Computed values

Task: estimate the PBEsol result for Ti4RhPd (space group P4/mmm) (-1% biaxial strain in the (001) plane) (remark: without LO-TO splitting).
Answer: highest Γ-point phonon frequency 327 cm^-1

Task: estimate the HSE06 result for beta-dimagnesium silicide.
Answer: volume 21 Å³/atom
Experiment gives Mg2Si (Fm-3m) a volume of 21.34 Å³/atom (diffraction).

Q: What does revPBE0 give for In4AlAs5 (space group Imm2)?
A: The volume is 28 Å³/atom.

Q: What does rVV10 give for OsNO2F6 (space group Cmmm) (at 6 GPa)?
A: The lowest zone-center optical phonon frequency (negative if imaginary) is -56.03 cm^-1.